Simulation summary

Formula  Space group  System  measured  Functional  Result
ScTaInC  P-6m2  -  -  PBEsol  lattice parameter a 3.202 angstrom; unit-cell edge length c 14.69 angstrom
ScIn3O6  R3  tin replacing scandium, 1 of 4 replaced  -  PBEsol  lattice parameter a 5.490 angstrom; unit-cell edge length c 14.53 angstrom; mean dopant–neighbour distance over the 6 closest atoms 2.116 angstrom; per-atom volume change ΔV/V_0 1.156 %
Co2ZrSi2  I4/mmm  -  -  PBEsol  lattice parameter a 3.703 angstrom; unit-cell edge length c 9.585 angstrom
B1 titanium monocarbide  -  -  a = 4.326 Å, density = 4.92 g/cm³ (face centered cubic)  PBEsol  lattice parameter a 4.293 angstrom; density ρ 5.028 g/cc; average nearest-neighbor distance ⟨d_NN⟩ 2.146 angstrom; minimum interatomic distance 2.146 angstrom
layered perovskite distrontium titanate  -  -  a = 3.885, c = 12.59 Å (powder diffraction), density = 4.7 g/cm³  PBEsol  lattice parameter a 3.879 angstrom; unit-cell edge length c 12.52 angstrom; density ρ 5.061 g/cc; average nearest-neighbor distance ⟨d_NN⟩ 2.101 angstrom; minimum interatomic distance 1.939 angstrom
lead(II) selenide  -  film with its surfaces parallel to the (110) planes, roughly 13 angstroms thick  -  rev-vdW-DF2  lattice parameter a 4.393 angstrom; cell parameter along the b axis 6.213 angstrom; average nearest-neighbor distance ⟨d_NN⟩ 2.909 angstrom; thickness between the outermost atoms 10.77 angstrom
KMgP  Cmme  Ca substituting for K, under -4.5% of biaxial strain in the (110) plane (on the ordered crystal's own axes), 1 in 8  -  PBEsol  lattice parameter a 5.970 angstrom; cell parameter along the b axis 6.346 angstrom; unit-cell edge length c 7.185 angstrom; mean dopant–neighbour distance over the 14 closest atoms 3.421 angstrom; per-atom volume change ΔV/V_0 -0.605 %
PdNiGeSi  Pm  -  -  PBEsol  lattice parameter a 5.492 angstrom; cell parameter along the b axis 3.369 angstrom; unit-cell edge length c 5.972 angstrom
TiTa2NbCo8  P3m1  -  -  PBEsol  lattice parameter a 4.686 angstrom; unit-cell edge length c 7.615 angstrom
HfZrCrN3  P3m1  -  -  PBE  lattice parameter a 3.181 angstrom; unit-cell edge length c 7.432 angstrom
CrMnO4  Cmmm  -  -  PBE  lattice parameter a 6.284 angstrom; cell parameter along the b axis 6.291 angstrom; unit-cell edge length c 2.890 angstrom
MnP-type platinum monosilicide  -  -  a = 5.577 Å (diffraction, on the paper's own axes), density = 12.4 g/cm³ (orthorhombic, 298 K)  PBEsol  lattice parameter a 5.585 angstrom; cell parameter along the b axis 3.608 angstrom; unit-cell edge length c 5.913 angstrom; density ρ 12.44 g/cc; average nearest-neighbor distance ⟨d_NN⟩ 2.422 angstrom; minimum interatomic distance 2.422 angstrom
hafnium monocarbide  -  film with its surfaces parallel to the (110) planes, roughly 10 angstroms thick  -  PBE  lattice parameter a 3.286 angstrom; cell parameter along the b axis 4.647 angstrom; average nearest-neighbor distance ⟨d_NN⟩ 2.227 angstrom; thickness between the outermost atoms 8.058 angstrom
AlB2-type yttrium diboride  P6/mmm  (0001) biaxial strain, ε_∥ = -1%  unstrained YB2 (P6/mmm): a = 3.304, c = 3.843 Å (polycrystal, X-ray diffraction)  PBE  lattice parameter a 3.263 angstrom; unit-cell edge length c 3.873 angstrom
CoPt  -  film with its surfaces parallel to the (001) planes, approximately 9 Å in thickness, {10-10}-oriented with respect to the parent hexagonal axes  -  PBEsol  lattice parameter a 2.674 angstrom; cell parameter along the b axis 4.261 angstrom; average nearest-neighbor distance ⟨d_NN⟩ 2.554 angstrom; thickness between the outermost atoms 7.284 angstrom
δ′-NbN  P63/mmc  -  a = 2.97, c = 5.55 Å (δ')  PBE  lattice parameter a 2.983 angstrom; unit-cell edge length c 5.564 angstrom